{"formula": "K3MnO3", "sg": "P21/c", "xc": "r2SCAN", "volume [Å³ per atom]": 17.9, "experimental value": "volume = 18.13 Å³/atom (diffraction)"}
{"formula": "SrCa(O2)2", "sg": "C2", "xc": "r2SCAN", "volume [Å³ per atom]": 13.8}
{"formula": "Sr2LaFe2O7", "sg": "I4/mmm", "xc": "r2SCAN+U", "volume [Å³ per atom]": 12.7}
{"formula": "Hf3O", "sg": "R-3c", "xc": "r2SCAN", "volume [Å³ per atom]": 17.1}